Computed values

GeO₂ (germanium(IV) oxide) (Ia3̄d) by r2SCAN meta-GGA => bulk modulus K 89 GPa [measured: GeO2 (amorphous): bulk modulus 23 GPa]
In₂SiB₆O₁₂ (R3̄) by r2SCAN meta-GGA => bulk modulus K 45 GPa
Hg₂PdAu₂F₁₈ (P3̄) by r2SCAN+rVV10 => bulk modulus K 28 GPa
Cs₂TiCl₄ (C2/c) by r2SCAN+U => bulk modulus K 15 GPa
RbWO₃ (Pm3̄m) by r2SCAN meta-GGA => bulk modulus K 220 GPa
gadolinium ferrite perovskite by r2SCAN meta-GGA => bulk modulus K 190 GPa [measured: bulk modulus 182.9 GPa (orthorhombic perovskite, single crystal, high-pressure single-crystal X-ray diffraction)]
Ti2Nb4Cd4Al2C3 (P-3m1) by r2SCAN+rVV10 => bulk modulus K 135 GPa
TiRuO₃ (R3̄) by r2SCAN+U+rVV10 => bulk modulus K 243 GPa
BeSe (R3m) by r2SCAN meta-GGA => bulk modulus K 79 GPa [measured: BeSe (zinc blende (B3), F-43m): bulk modulus 92.2 GPa (powder, 300 K)]
MnReO₅ (P2₁/c) by r2SCAN meta-GGA => bulk modulus K 92 GPa
Hf₄Ru₇As₆ (Im3̄m) by r2SCAN meta-GGA => bulk modulus K 212 GPa
NiGa₂ (I4/mmm) by r2SCAN meta-GGA => bulk modulus K 127 GPa
CdAu2O4 (I41/a) by r2SCAN+rVV10 => bulk modulus K 133 GPa
RbIO₃ (rubidium iodate) (R3m) by r2SCAN meta-GGA => bulk modulus K 27 GPa
La₁₂Bi₃PdSe₈ (C2/m) by r2SCAN+rVV10 => bulk modulus K 67 GPa
MnHfTe (P4/nmm) by r2SCAN meta-GGA => bulk modulus K 38 GPa